Computed values

| Formula | Symmetry | System | lab value | Method | Volume [Å³ per atom] |
|---|---|---|---|---|---|
| tetragonal AgCuIn<sub>4</sub> | I422, no. 97 | - | - | PBEsol | 20.4 |
| Pb2HgSn2Te5 | P4mm | at 1 GPa | - | LDA | 29.3 |
| Si3Ge2Sn | P3m1 | +1.2% biaxial strain in the (10-10) plane | - | GFN1-xTB (tight binding) | 24.5 |
| trigonal Te | P3121 | +0.5% biaxial strain in the (0001) plane | unstrained Te (P3221): volume 33.77 Å³/atom (diffraction) | PBE | 35.3 |
| orthorhombic Ni<sub>2</sub>GeSi | Pmn2<sub>1</sub>, no. 31 | -1% biaxial strain in the (010) plane | - | PET-OMat-S (machine-learned potential) | 12.8 |
| monoclinic BiSbSe<sub>3</sub> | Cm, no. 8 | - | - | PBE+D3(BJ) | 27.3 |
| trigonal YAl<sub>5</sub>N<sub>6</sub> | P-3m1, no. 164 | at 12 GPa | - | PBEsol | 8.8 |
| cubic KTaO<sub>3</sub> | - | - | volume 12.69 Å³/atom (298 K, diffraction) | r2SCAN | 12.8 |
| CsCl-type CoSi | - | - | - | PET-OMat-S (machine-learned potential) | 10.8 |
| hexagonal TaCo | P-6m2, no. 187 | - | - | PBEsol | 14.1 |
| rocksalt NiO | - | at 5 GPa | NiO (Fm-3m) at ambient pressure: volume 9.11 Å³/atom (diffraction) | rigid-ion Morse (force field) | 9.0 |
| tetragonal FeCo<sub>3</sub>PdNi<sub>3</sub> | P-4m2, no. 115 | - | - | PBEsol | 11.0 |